- Ni₃Mg₅O₈ [R3̄m], uud state: WC calculated band gap 1.02 eV
- Ni₃CoFe [Cmcm]: PET-OMat-S (machine-learned potential) (remark: without LO-TO splitting) top optical phonon 271 cm-1
- CaIrNi [Imma]: HISS (remark: doubtful: the k-mesh, or the interpolation on it, may be too coarse) density of states within about 0.2 eV of the Fermi level 0.349 states/eV per atom
- Ru₂TiTa [P4/mmm]: PET-OMat-S (machine-learned potential) energy of formation -0.53 eV/atom
- Al₁₂Cr [Im3̄], in the CrPd₁₂ lattice: r2SCAN density of states within about 0.4 eV of the Fermi level 0.366 states/eV per atom
- NbCr₂TiO₈ [C222]: vdW-DF-cx density of states within about 0.4 eV of the Fermi level 0.285 states/eV per atom, spin polarisation near the Fermi level 98.83 %, largest spin moment on one atom 2.345 μB
- InPt₆Ge [Fmmm]: PBEsol density of states within about 0.2 eV of the Fermi level 0.618 states/eV per atom
- Pb₃BeS₂Se₂ [R3m]: PBEsol calculated band gap 0.55 eV
- B2 MnPd [Pm-3m], +1.2% biaxial strain in the (001) plane: PBEsol (remark: not the ground state) volume 14.4 Å³/atom; vs experiment: unstrained MnPd (Pm-3m): volume = 15.63 Å³/atom (diffraction)
- Y3ScPt4Ag4 [Cm]: r²SCAN+SOC calculated band gap 0.00 eV
- body-centered cubic niobium metal, -0.8% equibiaxial strain in (110): MACE-MPA-0 (machine-learned potential) energy relative to the unstrained cell 0.074 meV/atom, mean in-plane stress, positive in tension -0.099 GPa
- YFeIn [C2/m], at 8 GPa: HSE06 (remark: doubtful: it relaxed to a cell whose proportions differ from the given one's by over 8%) volume 20.6 Å³/atom
- TiAl2 [Cmmm], +6.75% shear strain between [001] and [010]: r2SCAN density of states within about 0.2 eV of the Fermi level 0.419 states/eV per atom, energy relative to the unstrained cell 24.45 meV/atom, shear stress 7.423 GPa
- VTiNb₂O₈ [Cmmm]: HSE06 volume 11.0 Å³/atom
- V₅TiC₄ [P4/m]: AM05 (remark: doubtful: it includes the strain energy of another functional's geometry) energy of formation -0.44 eV/atom
- TiWAl6 [C2/m], -1% uniaxial strain along [100]: MACE-MPA-0 (machine-learned potential) volume 14.8 Å³/atom
- molybdenum(VI) oxide (MoO₃) [Cmcm], -1% uniaxial strain parallel to [100]: rev-vdW-DF2 energy relative to the unstrained cell 1.840 meV/atom, uniaxial stress, positive in tension -4.316 GPa
- Al₆Ag₆WMoTi₂ [Fmmm], -2.4% uniaxial strain parallel to [010]: PET-OMAD-S (machine-learned potential) energy relative to the unstrained cell 3.104 meV/atom, uniaxial stress, positive in tension -2.583 GPa
- Al₂Au₂Li₂Sr [R3̄m]: r2SCAN density 6.191 g/cm³, mean distance to the nearest neighbour 2.754 Å, lattice constant a 4.419 Å, lattice constant c 26.14 Å, mean distance from the Li site to its 10 nearest neighbours 2.894 Å
- Co₄RuZr [F4̄3m]: SevenNet-0 (machine-learned potential) energy of formation -0.19 eV/atom
- K5AuAs2 [R-3m]: HSE06 energy of formation -0.48 eV/atom
- Sr2YO3 [P-3m1], P-3m1 order with 17% unlike pairs: HSE06 density of states within about 0.4 eV of the Fermi level 0.167 states/eV per atom
- MgTi2TaO6 [R3], +0.8% biaxial strain in the (0001) plane: r2SCAN volume 10.7 Å³/atom
- Sn4Zn4Te3Se5 [Cmm2], Cmm2 order with 58% unlike pairs: HSE06 (remark: doubtful: it includes the strain energy of another functional's geometry) energy of formation -0.44 eV/atom